- tetragonal Hf-Al compound Hf<sub>2</sub>Al [I4/mcm]: r2SCAN calculated band gap 0.0 eV
- orthorhombic Br<sub>2</sub>ClCs<sub>3</sub> [Cmcm]: mBEEF (remark: doubtful) hole effective mass (harmonic mean over directions) 2.295 m_0
- tetragonal Sr-Ca-La-Ni compound SrCa<sub>2</sub>LaNi [P4/mmm]: r2SCAN unit cell dimension a 5.850 Å, c-axis lattice parameter 5.329 Å, density 3.328 g/cm3, mean NN distance 3.027 Å, shortest Sr–neighbor distance in the first coordination shell 3.956 Å, maximum first-shell bond length around strontium 4.136 Å
- trigonal Rb<sub>2</sub>AgRhH<sub>6</sub> (rubidium silver rhodium hydride) [P-3m1]: LDA calculated band gap 2.0 eV
- orthorhombic InAl<sub>4</sub>N<sub>5</sub> (indium aluminum nitride) [Imm2]: PBEsol m<sub>e</sub>* 0.28 m_0
- orthorhombic B<sub>4</sub>Ba<sub>2</sub>CoIr<sub>2</sub>Rh [C222]: r2SCAN average volume per atom 17 Å^3/atom
- cubic Ta [Im-3m]: PET-MAD-S 1.6 (machine-learned potential) average volume per atom 18 Å^3/atom [measured: volume = 18.06 Å³/atom (diffraction)]
- TaPt2 [Cmcm]: RPA@r2SCAN (remark: doubtful: it includes the strain energy of another functional's geometry) heat of formation -0.8 eV per atom
- rhombohedral Nb-Cr-Mo compound Nb<sub>2</sub>Cr<sub>3</sub>Mo [R-3m], -1% biaxial strain parallel to (0001): HSE06 average volume per atom 14 Å^3/atom
- hexagonal Cu-Zr-Sn compound CuZrSn [P6<sub>3</sub>mc]: r2SCAN ρ(300 K) 46 μΩ-cm
- trigonal AgInTe<sub>2</sub> (silver indium telluride) [P3m1]: HSE06 near-Fermi-level density of states (DOS, window half-width ≈ 0.2 eV) 0.073 states/eV per atom
- KTaAs2 [I-42d], +1.6% biaxial strain in the (001) plane: PBEsol lowest optical-branch frequency at the BZ center (negative for an imaginary mode) 16.94 cm-1